First-principles data

| Crystal | Symmetry | System | measured | Method | Remark | Result |
|---|---|---|---|---|---|---|
| rhombohedral Mn3Ga4 intermetallic | R-3m | neutral gallium on the manganese site (Ga_{Mn}) (11-fold site), 28-atom supercell | - | PBEsol | - | mean outward shift of the defect site's first shell of neighbours 0.065 Å; largest shift of a host atom 0.161 Å |
| orthorhombic zirconium titanium tin oxide Zr4Ti3SnO16 | Pmm2 | - | - | rigid-ion Morse (force field) | - | bulk modulus 243 GPa |
| rhombohedral yttrium titanium oxide Y3TiO6 | R3 | - | - | r²SCAN | - | highest zone-centre vibration of the computed cell 614.0 cm⁻¹; largest spin moment on one atom 0.727 μB; energy of mixing from Ti2O3 and Y2O3 in the R-3c structure 54.33 meV/atom |
| orthorhombic Mg8Au3Bi2 intermetallic | Cmmm | - | - | HSE12s | - | calculated band gap 0.00 eV |
| NaFeGe2O6 | C2/c | - | ordered moment = 4.09 μB (for Fe, at 2.5 K, by neutron diffraction) | DD-r²SCANH | not the ground state | calculated widest gap near the Fermi level 5.095 eV; calculated gap between filled and empty levels 5.095 eV; largest spin moment on one atom 4.219 μB |
| tetragonal vanadium hafnium tantalum oxide VHfTaO6(100) surface | P42nm | 7.1-Å-thick slab | - | HSE06 | - | surface energy 1.26 J/m² |
| hexagonal Rh3Pt intermetallic | P63/mmc | (0001)-oriented surface, 6.6-Å-thick slab | - | PET-OMat-S (machine-learned potential) | - | surface energy 1.83 J/m² |
| Ta2Mo3 | R-3m | neutral Ta-on-Mo antisite (next to 4 Mo and 4 Ta), 35-atom cell, Ta-rich | - | WC | doubtful: it includes the strain energy of another functional's geometry | formation energy -0.32 eV |
| tetragonal HfCuGeSi(100) surface | P4/nmm | 11.1-Å-thick slab | - | PBEsol | - | surface energy 2.02 J/m² |
| CsTl2H3F6 | C2/m | - | - | PBEsol | - | mean electron effective mass 0.98 electron masses |
| triclinic Ag3SbF12 | P-1 | neutral vacant fluorine site (Va_{F}) (site 4 of 6), 32-atom cell, μi = μi(pure element) | - | PBEsol | - | formation energy 1.79 eV |
| rhombohedral Ca3Ir2Ga intermetallic | R-3c | lithium incorporated on the gallium sublattice (Li_{Ga}), 1 out of 4 | - | r²SCAN+SOC | - | density of states within about 0.4 eV of the Fermi level 0.485 states/eV per atom |
| rhombohedral Ti3Co4Cu intermetallic | R-3m | neutral copper on the titanium site (Cu_{Ti}) (8-fold site), 32-atom supercell | - | r²SCAN | - | density of states within about 0.4 eV of the Fermi level 0.570 states/eV per atom |
| orthorhombic V13Cr3 intermetallic | Amm2 | neutral vacant vanadium site (Va_{V}) (site 5 of 7), 32-atom supercell | - | r²SCAN+rVV10 | - | density of states within about 0.4 eV of the Fermi level 1.275 states/eV per atom |
| tetragonal Mg3TaPd4 intermetallic | P4/mmm | (110)-oriented surface, 10.3-Å-thick slab | - | r²SCAN | - | mean distance to the nearest neighbour 2.694 Å; distance between the film's outermost nuclei 8.932 Å; shortest distance between two atoms 2.631 Å |
| Zr2AuAg | P4/mmm | - | - | PBEsol | - | bulk modulus 126 GPa |